{"formula": "Ba₂O₆TaTi", "sg": "No. 225", "xc": "DFT (PBEsol)", "remark": "without LO-TO splitting", "highest optical phonon frequency at Γ [cm-1]": 746}
{"formula": "Mg2Sc2MoWO8", "sg": "C2/m", "case": "-1.5% uniaxial strain along [010]", "xc": "HSE06 hybrid DFT", "remark": "not the ground state", "calculated band gap [eV]": 1.86}
{"formula": "AlFe₆GaSi₄", "sg": "No. 139", "xc": "r2SCAN meta-GGA", "calculated band gap [eV]": 0.00}
{"formula": "AuGaSSe", "sg": "R3m", "case": "on the lattice of InGaSSe", "xc": "r2SCAN+D3(BJ)", "average nearest-neighbor distance ⟨dNN⟩ [Å]": 2.413, "mean distance d_avg of the 4 nearest atoms from the Au site [Å]": 2.412}
{"formula": "Hf₃Zr", "sg": "No. 65", "xc": "HSE06 hybrid DFT", "remark": "doubtful: it includes the strain energy of another functional's geometry", "formation energy per atom [eV/atom]": 0.12}
{"formula": "C₆HfSi₅", "sg": "No. 146", "xc": "r2SCAN meta-GGA", "me* [mₑ]": 0.45}
{"formula": "HfOSc", "sg": "No. 129", "xc": "HSE06 hybrid DFT", "bulk modulus B0 [GPa]": 139}
{"formula": "BrH₂ISr₂", "sg": "No. 99", "xc": "PBEsol+D3(BJ)", "V/N [Å³ per atom]": 21.6}
{"formula": "F₅PdRb₂", "sg": "No. 123", "case": "at a pressure of 7.5 GPa", "xc": "HSE06 hybrid DFT", "remark": "without LO-TO splitting", "highest optical phonon frequency at Γ [cm-1]": 579}
{"formula": "Zr2TiS6", "sg": "C2/m", "xc": "HSE06 hybrid DFT", "calculated smallest direct gap [eV]": 1.347}
{"formula": "Ca2Co4B4ON", "sg": "Cmmm", "case": "+1.2% uniaxial strain along [100]", "xc": "CHGNet 0.3.0 (machine-learned potential)", "remark": "without LO-TO splitting", "highest optical phonon frequency at Γ [cm-1]": 1108}
{"formula": "AsGa₃InN₃", "sg": "No. 156", "xc": "HSE06 hybrid DFT", "remark": "without LO-TO splitting", "highest optical phonon frequency at Γ [cm-1]": 651}
{"formula": "BiRbSTe", "sg": "No. 160", "xc": "PET-OMAD-S (machine-learned potential)", "formation energy per atom [eV/atom]": -0.69}
{"formula": "Al₃GaS₂Se₂", "sg": "No. 6", "xc": "PET-OMat-S+D3(BJ) (machine-learned potential)", "bulk modulus B0 [GPa]": 31}
{"formula": "LaSr2Ca3", "sg": "P4/mmm", "xc": "PET-MAD-S 1.6 (machine-learned potential)", "C44 [GPa]": 16.93, "VRH Poisson's ratio": 0.293, "longitudinal wave velocity of the polycrystalline aggregate [km s⁻¹]": 2.970, "vt (polycrystal) [km s⁻¹]": 1.607, "θD^el [K]": 149.5}
{"formula": "I₂Sn", "sg": "No. 156", "case": "under +2.25% shear between [0001] and [1-100]", "experiment": "I2Sn (layered 2H-PbI2 type (1T) monolayer, P-3m1): band gap 2.9 eV (monolayer, film, scanning tunnelling spectroscopy)", "xc": "HSE06 hybrid DFT", "calculated smallest direct gap [eV]": 2.325}
{"formula": "BeHgS₂", "sg": "No. 26", "xc": "AM05", "me* [mₑ]": 0.19}
{"formula": "Ag₄Au₂In", "sg": "No. 8", "xc": "vdW-DF2", "V/N [Å³ per atom]": 21.2}
{"formula": "AuCu₂Zn", "sg": "No. 123", "xc": "HISS", "frequency of the lowest Γ-point optical mode (negative values denote imaginary frequencies) [cm-1]": 111.0}
{"formula": "NiPd2In3", "sg": "P-3m1", "xc": "r2SCAN+rVV10", "average DOS within approximately ±0.2 eV of the Fermi level [states/eV per atom]": 0.372}
{"formula": "NbPt", "sg": "No. 38", "case": "uniaxial [001] strain of -0.5%", "xc": "r2SCAN+SOC", "V/N [Å³ per atom]": 16.5}
{"formula": "HfPtZn₂", "sg": "No. 216", "xc": "DFT-LDA", "bulk modulus B0 [GPa]": 172}
{"formula": "CaPbZr2O6", "sg": "Imm2", "xc": "MS-B86bl", "reciprocal of the direction-averaged inverse hole effective mass [mₑ]": 1.884}
{"formula": "ClLaO₂Pb", "sg": "No. 107", "xc": "r2SCAN meta-GGA", "reciprocal of the direction-averaged inverse hole effective mass [mₑ]": 1.839}
{"formula": "Li₂Nb₂SSe₃", "sg": "No. 156", "case": "uniaxial [11-20] strain of -1.5%", "xc": "r2SCAN meta-GGA", "V/N [Å³ per atom]": 17.5}
{"formula": "BrHfI₅Na₂", "sg": "No. 107", "xc": "DFT (PBEsol)", "remark": "doubtful", "me* [mₑ]": 0.93}
{"formula": "CrTa₃", "sg": "No. 123", "case": "-1% (100) biaxial strain", "xc": "MS1", "average DOS within approximately ±0.2 eV of the Fermi level [states/eV per atom]": 1.125, "avg. Fermi velocity vF [10⁵ m/s]": 4.665, "strain-induced change in total energy [meV/atom]": 2.796, "average in-plane stress (σxx + σyy)/2 (tensile > 0) [GPa]": -2.619}
{"formula": "AgCNO", "sg": "No. 11", "case": "uniaxial [100] strain of -1.5%", "experiment": "unstrained AgCNO (P21/m): highest zone-centre phonon 2152 cm⁻¹ (powder, FT-IR absorption)", "xc": "rVV10", "remark": "without LO-TO splitting", "highest optical phonon frequency at Γ [cm-1]": 2159}
{"formula": "CuLaP₂", "sg": "No. 119", "xc": "RPA@r2SCAN", "remark": "doubtful: it includes the strain energy of another functional's geometry", "formation energy per atom [eV/atom]": -0.89}
{"formula": "Ag₂Ca₄IrN₂Rh", "sg": "No. 139", "xc": "rSCAN", "average DOS within approximately ±0.4 eV of the Fermi level [states/eV per atom]": 0.372}
{"formula": "rutile SnO2", "sg": "P42/mnm", "experiment": "band gap 3.59 eV", "xc": "DFT (PBEsol)", "calculated band gap [eV]": 0.92}
{"formula": "In₂MnSc₃", "sg": "No. 123", "xc": "r2SCAN meta-GGA", "remark": "doubtful", "bulk modulus B0 [GPa]": 70}